Calculated properties

We ran PBEsol on InGa6As5Bi2 [Imm2, no. 44] and found that its volume is 26 Å³ per atom. We ran HSE06 on CuAgGa2S3Te [Cm] and found that its formation energy is -0.5 eV per atom. We ran PET-OMat-S (machine-learned potential) on Al2Mo2Ti [P4/mbm, no. 127] (-3.6% equibiaxial strain in (110), other strain components zero) and found that its energy relative to the unstrained cell is 55.17 meV/atom and its mean in-plane stress, positive in tension is -16.88 GPa. When CdAu2SiS3Se [Cm, no. 8] is calculated with PET-OMat-S (machine-learned potential) (remark: doubtful: it relaxed to a cell whose proportions differ from the given one's by over 8%), the bulk modulus is 14 GPa. We ran r²SCAN on Nb2HfSi2C5 [R3m, no. 160] (-4.5% equibiaxial strain in (0001), other strain components zero) and found that its mean distance to the nearest neighbour is 1.925 Å, its shortest distance from C to its first shell of neighbours is 1.819 Å and its longest distance from C to its first shell of neighbours is 2.165 Å. We ran PET-MAD-S 1.6 (machine-learned potential) on PbCuSeF [P4/nmm, no. 129] and found that its formation energy is -1.2 eV per atom. When vacancy-ordered double perovskite Rb2PtCl6 [Fm-3m] is calculated with LDA, the electron effective mass is 0.69 electron masses. We ran rev-vdW-DF2 on SnHgS [Cmcm, no. 63] and found that its density of states within about 0.2 eV of the Fermi level is 0.084 states/eV per atom. When WMoBaO6 [P-31m, no. 162] is calculated with r²SCAN (remark: doubtful: a missing or small moment may come from starting with too little spin, or none), the magnetic moment is 0.1 μB per atom. We ran PBEsol on GaAlS2Se [Cm, no. 8] and found that its calculated smallest direct gap is 1.057 eV. We ran EV93 on NiSr3N2O [P4/mmm, no. 123] (biaxially strained by +1.5% in the (001) plane) and found that its largest spin moment on one atom is 1.021 μB. We ran PBEsol on Zr3S [P6322, no. 182] and found that its formation energy is -0.8 eV per atom. As measured, unstrained Y2C (R-3m) has a band gap of 0 eV (metallic, no gap). When anti-CdCl2-type Y2C (+2.25% shear, axes [11-20] and [0001]) is calculated with r²SCAN, the calculated band gap is 0.0 eV. When Zn2Ni4CoFeC2 [I4/mmm, no. 139] is calculated with rev-vdW-DF2 (remark: doubtful: it includes the strain energy of another functional's geometry), the formation energy is -0.1 eV per atom. We ran HSE06+D3 on BI3 [P63/m, no. 176] (at p = 8 GPa) and found that its electron effective mass is 0.64 electron masses. When Co10CuRu [Cm] is calculated with r²SCAN, the density of states within about 0.4 eV of the Fermi level is 0.857 states/eV per atom, the spin polarisation near the Fermi level is -58.83 % and the largest spin moment on one atom is 1.822 μB. We ran mBEEF on HfLa2CaO6 [P-6m2, no. 187] and found that its median energy of the optical transitions is 8.789 eV. When InAlO3 [R3c] is calculated with AM05, the formation energy is -2.3 eV per atom. We ran LDA on Zn7Pd [Fm-3m, no. 225] and found that its density of states within about 0.2 eV of the Fermi level is 0.248 states/eV per atom. When Mg2PbZnS4 [Pm] is calculated with r²SCAN, the electron effective mass is 0.50 electron masses. We ran PET-OMat-S (machine-learned potential) on InCo2 [P63/mmc, no. 194] (remark: without LO-TO splitting) and found that its highest zone-center phonon is 255 cm⁻¹. Measurements on YN (Fm-3m) find a smallest direct gap of 1.45 eV (powder, optical absorption edge). When B1 YN is calculated with DSH, the calculated smallest direct gap is 1.627 eV. When AlNbTiC [P-3m1, no. 164] (ordered, space group P-3m1, 17% unlike pairs) is calculated with r²SCAN, the volume is 14 Å³ per atom. We ran r²SCAN on Mn2CeBaO6 [P4/mmm, no. 123] and found that its formation energy is -2.8 eV per atom. As measured, NbGaO4 (C2) has a volume of 12.59 Å³/atom (diffraction). When NbGaO4 [C2/m, no. 12] is calculated with HSE06, the volume is 12 Å³ per atom. When VZrHf4N4 [Cm, no. 8] is calculated with r²SCAN, the density of states within about 0.2 eV of the Fermi level is 0.466 states/eV per atom. When C3H9ClSi [P21/m, no. 11] (+3.6% shear, axes [001] and [010]) is calculated with HSE06+D3 (remark: doubtful), the hole mass (harmonic mean over directions) is 2.235 m_e. We ran rVV10 on C10H8BI2N2 [P-1, no. 2] and found that its bulk modulus is 13 GPa. We ran PBEsol on FeMn5 [Cmmm, no. 65] (remark: doubtful: two programs disagree under PBEsol) and found that its volume is 11 Å³ per atom. When CoRuBa2O6 [Fm-3m, no. 225] is calculated with PBEsol, the density is 7.084 g/cm³, the mean distance to the nearest neighbour is 2.126 Å, the lattice constant a is 7.924 Å and the mean distance from the Ba site to its 12 nearest neighbours is 2.802 Å. When BiSbSeTe2 [C2, no. 5] (at p = 1 GPa) is calculated with r2SCAN+D3(BJ), the volume is 31 Å³ per atom. We ran TASK on Ge2SiN4 [I-42d, no. 122] (ε_[001] = -1%, uniaxial) and found that its calculated band gap is 4.0 eV.